First-principles data

* monoclinic Ni7PtGeSi3 in Pm: DFT (LDA) density of states within about 0.4 eV of the Fermi energy 0.398 states/eV per atom
* Pt, (111) film, about 12 Å thick, with Al for the outermost Pt: DFT-PBEsol vacuum work function 4.70 eV
* AlB3N4, nanosheet: HSEsol E_vac − E_VBM 6.46 eV
* cubic cesium aluminum sulfide CsAlS2 in Fd-3m: DFT-PBE average electronic part of the relative permittivity 3.846, isotropically averaged refractive index n(λ → ∞) 1.961, n_e − n_o 0.000
* lithium gallium selenide LiGaSe2, film, in (11-20) orientation,, about 8 Å thick (on the ordered crystal's own axes), with Te for the outermost Se: hybrid DFT (HSE06) calculated band gap E_g 2.13 eV
* Ni3Al4 in C2/m: DFT-PBEsol cell parameter a 11.28 Å, b 3.841 Å, cell length c 4.759 Å, density 4.806 g/cm3, mean nearest-neighbor separation 2.394 Å, β (conventional cell) 107.8 degrees
* rhombohedral TiMoAl10 intermetallic in R-3, Sn_Al defect (next to 9 Al and 3 Ti), 1 in 40: BLYP (remark: doubtful: it includes the strain energy of another functional's geometry) energy of substitution 1.17 eV
* SrCu2Sb2 in P4/nmm, (100) surface, 4.5 Å film: DFT-PBE vacuum work function 3.67 eV
* hexagonal Mg3Au intermetallic in P63/mmc, (0001) facet, 12.7 Å film: DFT-PBEsol surface formation energy 0.97 J m-2
* BeZnO2 in I-42d, Ag substituting for Zn, 1 in 10: DFT-PBEsol total magnetic moment per cell 1 μB, largest local spin magnetic moment μ_spin 0.326 μB
* tetragonal lithium barium nitride Li4BaN2(110) in I41/amd, 6.8 Å film: DFT-PBE vacuum work function 2.72 eV
* zinc blende AlAs(110), 10.1 Å film: DFT (r2SCAN) E_vac − E_VBM 5.61 eV; vs experiment: AlAs (F-43m): ionisation energy 6 eV
* monoclinic Au5Ag intermetallic in C2/m: MACE-MPA-0 (machine-learned potential) volume 18.0 Å³ per atom
* orthorhombic Mg2PdAg intermetallic in Cmmm, Au_Ag defect, under +1.2% of biaxial strain in the (110) plane, 1 in 8: PW91 density of states within about 0.4 eV of the Fermi energy 0.342 states/eV per atom
* rutile GeO2(001) in P42/mnm, 8.7 Å film: MACE-MPA-0 (machine-learned potential) surface formation energy 1.80 J m-2
* trigonal Te in P3221, Bi substituting for Te, under +1.6% of biaxial strain in the (0001) plane, 5.56% Bi: DFT (LDA) calculated energy of the lowest unoccupied state relative to the highest occupied state 0.000 eV
* monoclinic Cd2SbPS6 in Cm: PBE+D3(BJ) mean interlayer spacing ⟨d⟩ 6.511 Å
* hexagonal PrH3O3(0001), 3.7 Å film: DFT (r2SCAN) largest local spin magnetic moment μ_spin 1.860 μB
* rhombohedral cesium chromium sulfide CsCrS2(11-20) in R-3m, 7.3 Å film: hybrid DFT (HSE06) electron affinity (EA) 2.23 eV
* Janus SnSSe in P3m1, nanosheet, 3 layers: PBE+D3(BJ) hole effective mass m_h* harmonically averaged over directions 0.420 mₑ
* hexagonal zinc telluride ZnTe(10-10) in P63mc, 3.7 Å film: HSE06@PBE electron affinity (EA) 3.06 eV; vs experiment: ZnTe (F-43m): electron affinity 3.53 eV
* Na3As-type Na3Sb(0001), 14.3 Å film: HSE06@PBE calculated minimum direct energy gap 1.081 eV; vs experiment: bulk Na3Sb (α, P63/mmc): band gap 1.1 eV
* tetragonal titanium nitride TiN in I4/mmm, neutral V_N defect, under +3% of biaxial strain in the (001) plane, 32-atom cell, Ti-rich: DFT-PBE formation energy -0.95 eV
* hexagonal WSn2 intermetallic in P6222, Sb_Sn defect, 5.56% Sb: DFT-PBE calculated energy of the lowest unoccupied state relative to the highest occupied state 0.000 eV
* monoclinic indium gallium phosphide In4GaP5 in Cm: HSEsol calculated largest energy gap near the Fermi level 1.195 eV, calculated energy of the lowest unoccupied state relative to the highest occupied state 1.195 eV; vs experiment: Ga0.2In0.8P (alloy, F-43m): band gap 1.54 eV (single crystal, 300 K, direct, absorption)
* monoclinic CoPt intermetallic in C2/m: DFT-PBEsol volume 12.9 Å³ per atom; vs experiment: CoPt (P4/mmm): volume 13.34 Å³/atom (diffraction)
* orthorhombic tungsten niobium oxide WNbO4(010) in Cmmm, 7.0 Å film: DFT-PBE density of states within about 0.2 eV of the Fermi energy 0.464 states/eV per atom
* rock salt PbS: PBE0 calculated band gap E_g 1.65 eV; vs experiment: band gap 0.42 eV (300 K)
* tetragonal Pb2SSe(110) in P4/mmm, 6.0 Å film: DFT-PBE electron affinity (EA) 3.00 eV
* CrSi2 in I4/mmm: DFT-PBE volume 12.0 Å³ per atom; vs experiment: CrSi2 (P6422): volume 12.02 Å³/atom (diffraction)
* hexagonal indium gallium selenide InGaSe2 in P63mc: PBE+D3(BJ) (remark: without LO-TO splitting) top zone-centre optical mode 266 cm^-1
* monoclinic zinc cadmium aluminum selenide ZnCdAl4Se8 in C2: DFT (r2SCAN) average bond length from Cd to its 4 closest atoms 2.636 Å, average bond length from Zn to its 4 closest atoms 2.493 Å